Computed values

Q: What does TASK give for Fr2BaSrF6 (Fm-3m) (-2% biaxial strain in the (111) plane) (remark: doubtful: the cell may not be fully relaxed)?
A: The calculated lowest direct bandgap is 8.901 eV.

Q: What does HSE06 hybrid DFT give for monoclinic PtTe5 (platinum telluride) (P2/m, monoclinic) (sheared by +3.38% between the [010] and [100] axes)?
A: The density of states within about 0.2 eV of the Fermi energy is 0.129 states/eV per atom, the energy difference ΔE with respect to the unstrained lattice is 3.820 meV atom⁻¹ and the shear stress σ_s is 1.248 GPa.

Q: What does LAK give for orthorhombic CN3V4 (Pmm2, orthorhombic)?
A: The density of states within about 0.2 eV of the Fermi energy is 0.602 states/eV per atom.

Task: estimate the r2SCAN meta-GGA result for orthorhombic CsRb3Fe2O4 (cesium rubidium iron oxide) (Amm2, orthorhombic).
Answer: calculated energy band gap 0.00 eV

Q: What does HSE06 hybrid DFT give for tetragonal GaAl2N3 (gallium aluminum nitride) (P4/nmm, tetragonal) (external pressure of 20 GPa)?
A: The calculated lowest direct bandgap is 4.493 eV.
In the lab, GaAl2N3 (alloy, P63mc) shows a band gap of 4.87 eV (film, optical transmittance and reflectance).

Q: What does HSE12+SOC give for tetragonal intermetallic HfScCu (P4/mmm, tetragonal)?
A: The calculated energy band gap is 0.00 eV.

Task: estimate the HSE06 hybrid DFT result for orthorhombic Al2O8PSb (Cmmm, orthorhombic).
Answer: lowest zone-center optical phonon frequency (negative if imaginary) 183.2 cm^-1

Task: estimate the vdW-DF3-opt1 result for cubic intermetallic TiMnRhPb (F-43m, cubic).
Answer: lowest zone-center optical phonon frequency (negative if imaginary) 178.9 cm^-1

Task: estimate the DFT-LDA result for anhydrite (CaSO4) (Cmcm) (+0.8% uniaxial strain along [100]).
Answer: calculated lowest direct bandgap 6.593 eV

Q: What does PBEsol0 give for rhombohedral Pb2SeSn2Te3 (R3m, rhombohedral) (+1% (0001) biaxial strain)?
A: The energy difference ΔE with respect to the unstrained lattice is 1.245 meV atom⁻¹ and the average in-plane stress (tensile positive) is 0.629 GPa.

Q: What does DFT-LDA give for cubic intermetallic SrMg4Sc (F-43m, cubic)?
A: The density of states within about 0.2 eV of the Fermi energy is 0.921 states/eV per atom.

Task: estimate the BLYP result for orthorhombic intermetallic Ta3Mo (Cmcm, orthorhombic).
Answer: density of states within about 0.2 eV of the Fermi energy 1.067 states/eV per atom